DFT results

CuAl2-type iron digermanide, +0.8% biaxial strain parallel to (110)
functional: HSEsol
calculated Eg: 0.00 eV
measured: unstrained FeGe2 (I4/mcm): band gap 0 eV (metallic, no gap)

HgSe (space group P3221), -2.25% uniaxial strain along [1-100]
functional: PBEsol
remark: without LO-TO splitting
maximum zone-center phonon frequency (no LO-TO splitting): 211 1/cm
measured: unstrained HgSe (F-43m): highest zone-centre phonon 133 cm⁻¹ (90 K, Raman scattering)

BaSrF2Br2 (space group P4mm)
functional: HSE06
calculated direct band gap: 6.134 eV

Y2Ir2Cu (space group Immm)
functional: r2SCAN+SOC
density of states within about 0.2 eV of the Fermi energy: 0.601 states/eV per atom

LaLu2Zn (space group P4mm)
functional: LDA
density of states within about 0.2 eV of the Fermi energy: 1.085 states/eV per atom
mean Fermi velocity ⟨vF⟩: 2.927 10⁵ m/s

ordered PbS0.8Se0.2 (space group R-3m)
functional: vdW-DF-cx
remark: doubtful: the gap is so narrow that the bands may be inverted
me*: 0.12 mₑ

monoclinic tungsten trioxide (space group P2_1/c)
functional: PBEsol
unit-cell parameter b: 7.508 angstrom
crystal density: 7.030 g cm⁻³
average nearest-neighbour interatomic distance: 1.798 angstrom
measured: a = 7.297, b = 7.528, c = 7.68 Å (monoclinic, powder, P21/n setting, XRD Rietveld refinement, on the paper's own axes), density 7.29 g/cm³ (298 K)

LaIn2Ge2 (space group P-3m1)
functional: MACE-MPA-0 (machine-learned potential)
remark: without LO-TO splitting
maximum zone-center phonon frequency (no LO-TO splitting): 168 1/cm

chalcopyrite magnesium silicon phosphide
functional: PBEsol
remark: without LO-TO splitting
maximum zone-center phonon frequency (no LO-TO splitting): 480 1/cm

CoPd8 (space group I4/mmm)
functional: PBEsol
lowest zone-centre optic mode frequency (negative when imaginary): 113.9 1/cm

Ba3InO5 (space group I4/mcm)
functional: r²SCAN
average volume per atom: 18.2 Å³/atom

CuCd2GaSe4 (space group I-4), -1.2% biaxial strain parallel to (110)
functional: SevenNet-l3i5 (machine-learned potential)
remark: without LO-TO splitting
maximum zone-center phonon frequency (no LO-TO splitting): 225 1/cm

Ga3Al2As3P2 (space group Cm), +1.5% shear, axes [001] and [010]
functional: r²SCAN
lowest zone-centre optic mode frequency (negative when imaginary): 74.61 1/cm

NbPtS3Se (space group P3m1)
functional: LDA
density of states within about 0.2 eV of the Fermi energy: 0.727 states/eV per atom

Fe8Co2GaSn (space group I4/mmm)
functional: r2SCAN+rVV10
remark: doubtful: it includes the strain energy of another functional's geometry
E_form: 0.01 eV atom⁻¹

NbNiPt (space group C2/c), +1.5% biaxial strain parallel to (001)
functional: PBEsol+DMFT
maximum PM-phase persistent d-shell moment: 0.097 μB
max. instantaneous d moment: 1.729 μB
quasiparticle mass enhancement: 1.257

Sr2Ru4Si2AsP (space group Amm2), under uniaxial strain of -1% in the [010] direction
functional: MACE-MPA-0 (machine-learned potential)
lowest zone-centre optic mode frequency (negative when imaginary): 94.00 1/cm

Pb2Ge2S3Se (space group R-3m)
functional: PET-OMAD-S (machine-learned potential)
shear modulus (VRH average): 29.25 GPa
E_VRH: 75.33 GPa
C11: 94.87 GPa
C12: 28.32 GPa
C13: 50.41 GPa
C33: 86.07 GPa

HfAl2 (space group P6/mmm), on the lattice of YAl2
functional: PBEsol
average nearest-neighbour interatomic distance: 2.784 angstrom
average distance from the Hf site to its 14 nearest neighbors: 3.184 angstrom

SrGa2H2 (space group P-3m1)
functional: HSE06
calculated Eg: 0.00 eV

Mg3HgS4 (space group P-43m), -1.5% uniaxial strain along [001]
functional: LDA
calculated direct band gap: 1.942 eV

PtZn2Au (space group P4/mmm)
functional: PET-OMAD-S (machine-learned potential)
average volume per atom: 14.6 Å³/atom

KLiPdCl6 (space group P312), -1.6% biaxial strain parallel to (11-20)
functional: r²SCAN
average volume per atom: 26.3 Å³/atom

YAu2Al (space group Fm-3m)
functional: SCAN
average volume per atom: 19.2 Å³/atom

PbSn2ZnSe4 (space group Cm)
functional: PBEsol
hole eff. mass (directional harmonic avg.): 0.270 mₑ
shear modulus (VRH average): 15.43 GPa
E_VRH: 39.83 GPa
highest phonon frequency at q = 0 for the cell used in the calculation: 220.0 1/cm
Poisson's ratio (Voigt–Reuss–Hill average): 0.291
longitudinal wave velocity of the polycrystalline aggregate: 2.856 km s⁻¹

AlSiTe3 (space group C2/m), +1.5% (001) biaxial strain, out-of-plane dimension fixed
functional: r2SCAN+rVV10
lowest zone-centre optic mode frequency (negative when imaginary): 65.75 1/cm

La2Hf2O7 (space group C2/m)
functional: MACE-MPA-0 (machine-learned potential)
average volume per atom: 18.4 Å³/atom

SnGe7 (space group Pmm2)
functional: r²SCAN
remark: without LO-TO splitting
maximum zone-center phonon frequency (no LO-TO splitting): 285 1/cm
measured: Ge0.875Sn0.125 (alloy, diamond cubic, biaxially strained, Fd-3m): highest zone-centre phonon 295 cm⁻¹ (film, 125 K, Raman spectroscopy)

Li2H6PtO6 (space group P-3), -0.75% biaxial strain parallel to (0001)
functional: rev-vdW-DF2
calculated Eg: 2.78 eV

aluminum monoxycarbide (Al2CO) (space group R-3m)
functional: PET-OMAD-S+D3(BJ) (machine-learned potential)
remark: without LO-TO splitting
maximum zone-center phonon frequency (no LO-TO splitting): 775 1/cm

Sr3Ca3SnS8 (space group R-3m), under uniaxial strain of -3% in the [11-20] direction
functional: r2SCAN+D3(BJ)-ATM
calculated Eg: 1.36 eV

K2PtSe2 (space group Immm)
functional: PBEsol
average volume per atom: 26.4 Å³/atom